r²SCAN run on In3MgSr4 [R-3m] finished: C33 = 69.27 GPa, C44 = 16.14 GPa, Poisson's ratio νH in the Hill approximation = 0.228, aggregate compressional wave velocity VP = 3.486 km/s, S-wave velocity of the polycrystalline material = 2.068 km/s, θD from elastic constants = 210.6 K
GGA-PBEsol run on BaScAs [P4/nmm] finished: C33 = 21.59 GPa, C44 = 6.15 GPa, Poisson's ratio νH in the Hill approximation = 0.262, aggregate compressional wave velocity VP = 3.051 km/s, S-wave velocity of the polycrystalline material = 1.734 km/s, θD from elastic constants = 181.2 K
GGA-PBEsol run on Cs2MgBr2Cl2 [I4/mmm] finished: C33 = 32.06 GPa, C44 = 3.80 GPa, Γ-point frequency of the computational cell's topmost phonon branch = 237.1 1/cm, formation energy referenced to the I4/mmm phases of Cs2MgCl4 and Cs2MgBr4 = -13.54 meV/atom, Poisson's ratio νH in the Hill approximation = 0.308, aggregate compressional wave velocity VP = 2.821 km/s
GGA-PBEsol run on SiSrZn [P-6m2] finished: C33 = 91.47 GPa, C44 = 32.34 GPa, Poisson's ratio νH in the Hill approximation = 0.209, aggregate compressional wave velocity VP = 5.029 km/s, S-wave velocity of the polycrystalline material = 3.051 km/s, θD from elastic constants = 351.7 K
rVV10 run on Ni2PTe2 [P63/mmc] finished: C33 = 37.24 GPa, C44 = 5.23 GPa, Poisson's ratio νH in the Hill approximation = 0.410
HSE run on O3Y2 [C2/m] finished: C33 = 184.6 GPa, C44 = 86.64 GPa, Poisson's ratio νH in the Hill approximation = 0.352, aggregate compressional wave velocity VP = 6.247 km/s, S-wave velocity of the polycrystalline material = 2.984 km/s, θD from elastic constants = 420.2 K; vs observed: O3Y2 (Ia-3): Poisson's ratio 0.3 (polycrystal, 99.99% dense, ultrasonic pulse-echo), longitudinal speed of sound 6.876 km/s (polycrystal, 99.99% dense, ultrasonic pulse-echo), transverse speed of sound 3.712 km/s (polycrystal, 99.7% dense, ultrasonic); O3Y2 (cubic, Ia-3): Debye temperature 465 K (single crystal)
GGA-PBEsol run on MnV4W3 [P4/mmm] finished: C33 = 441.6 GPa, C44 = 72.85 GPa, Poisson's ratio νH in the Hill approximation = 0.343, aggregate compressional wave velocity VP = 5.561 km/s, S-wave velocity of the polycrystalline material = 2.718 km/s, θD from elastic constants = 381.3 K
HSE run on In2Rh3S2 shandite finished: C33 = 172.3 GPa, C44 = 46.47 GPa, Poisson's ratio νH in the Hill approximation = 0.282, aggregate compressional wave velocity VP = 4.825 km/s, S-wave velocity of the polycrystalline material = 2.657 km/s, θD from elastic constants = 338.7 K
GGA-PBEsol run on Al5CuIrNi3 [P4mm] finished: C33 = 221.2 GPa, C44 = 123.2 GPa, Poisson's ratio νH in the Hill approximation = 0.291, aggregate compressional wave velocity VP = 6.166 km/s, S-wave velocity of the polycrystalline material = 3.350 km/s, θD from elastic constants = 482.0 K
rVV10 run on SSb2Se2 [R3m] finished: C33 = 46.49 GPa, C44 = 24.45 GPa, Poisson's ratio νH in the Hill approximation = 0.258
GGA-PBEsol run on AlHf2MgNi4 [P-3m1] finished: C33 = 235.9 GPa, C44 = 59.70 GPa, Poisson's ratio νH in the Hill approximation = 0.322, aggregate compressional wave velocity VP = 5.014 km/s, S-wave velocity of the polycrystalline material = 2.567 km/s, θD from elastic constants = 351.7 K
GGA-PBEsol run on Pd2SnSe3 [P-3m1] finished: C33 = 83.24 GPa, C44 = 38.43 GPa, Poisson's ratio νH in the Hill approximation = 0.339, aggregate compressional wave velocity VP = 3.584 km/s, S-wave velocity of the polycrystalline material = 1.769 km/s, θD from elastic constants = 216.5 K